Simulation summary

Compound, Symmetry, Case, Method, Remark, Result, experiment
orthorhombic Cu2ZnSiSe4 (copper zinc silicon selenide), "Pmn2_1, #31", "Si-site Ag, 1 in 4", HSE06 hybrid DFT, -, calculated largest energy gap near the Fermi level 1.423 eV; calculated highest occupied to lowest unoccupied eigenvalue gap 0.000 eV, "undoped Cu2ZnSiSe4 (wurtz-stannite, Pmn21): band gap 2.2 eV (indirect, E parallel to c, extrapolated to 0 K)"
tetragonal Fe6GaSi, "P4/mmm, #123", -, DFT (PBEsol), -, a-axis length 3.954 Å; unit-cell edge length c 5.620 Å; mass density 8.180 g/cc; average nearest-neighbor distance 2.411 Å; mean interatomic distance between silicon and its 8 nearest neighbouring atoms 2.396 Å, -
TaTi3Co12, Immm, -, DFT (PBEsol), -, calculated VBM–CBM gap 0.00 eV, -
orthorhombic MgIrO4, "Pnc2, #30", "O-site P (next to 2 Ir and 1 Mg), 1 in 16", r²SCAN+rVV10, -, density of states within about 0.4 eV of the Fermi energy 0.613 states/eV per atom, -
monoclinic Nb9Te17Se, "Cm, #8", -, SCAN+rVV10, -, density of states within about 0.4 eV of the Fermi energy 0.426 states/eV per atom, -
PdNb2Te6, C2/m, "sheet, 1 layer", optB88-vdW, -, density of states within about 0.2 eV of the Fermi energy 0.288 states/eV per atom, -
tetragonal RuIrCu2Al8, "P422, #89", "Cu-site Zn (next to 8 Al and 2 Ru), 1 in 8", AM05, -, density of states within about 0.4 eV of the Fermi energy 0.439 states/eV per atom, -
orthorhombic La2Pd4Sn3Ge, "C222, #21", "Sn-site Zn (4-fold site), 1 in 9", SevenNet-l3i5 (machine-learned potential), -, substitution energy E_sub 0.19 eV, -
tetragonal MgY2S3(001) surface, "I4/mmm, #139", 8.2 Å film, DFT (PBEsol), -, density of states within about 0.2 eV of the Fermi energy 0.504 states/eV per atom, -
monoclinic FrCuCl3, "C2/c, #15", "neutral Cl vacancy defect (5-fold site), 30-atom cell", DFT-LDA, -, net magnetic moment of the simulation cell (spin only) 4.999 μ_B; maximum local spin moment 0.470 μ_B, -
Fe3Al2Si3, P-1, "Sn substituting for Si (11-fold site), 4.17% Sn", HSE06 hybrid DFT, -, calculated largest energy gap near the Fermi level 0.968 eV; calculated highest occupied to lowest unoccupied eigenvalue gap 0.968 eV, "undoped Fe3Al2Si3 (P-1): band gap 0.18 eV (polycrystal, Arrhenius plot of resistivity)"
monoclinic TiPtSe4, "C2/m, #12", "two-dimensional structure, 1 layer", SOGGA, doubtful: it includes the strain energy of another functional's geometry, formation energy per atom -0.69 eV per atom, -
TeS2, C2, "sheet, 2 layers", HSE06+D3, -, effective mass of electrons 0.88 mₑ, -
RuO2, P42/mnm, -, r²SCAN+rVV10, -, calculated VBM–CBM gap 0.00 eV, "band gap 0 eV (a metal, no gap)"
orthorhombic Zn2TaN3(100) surface, "Cmc2_1, #36", 9.7 Å film, SCAN+rVV10, -, calculated minimum direct band gap 2.873 eV, -
Ba2ZrTiO6, Fm-3m, "In substituting for Ti, 1 in 4", BEEF-vdW, doubtful, calculated largest energy gap near the Fermi level 2.363 eV, "undoped Ba2ZrTiO6 (alloy, Pm-3m): band gap 3.3 eV (diffuse reflectance)"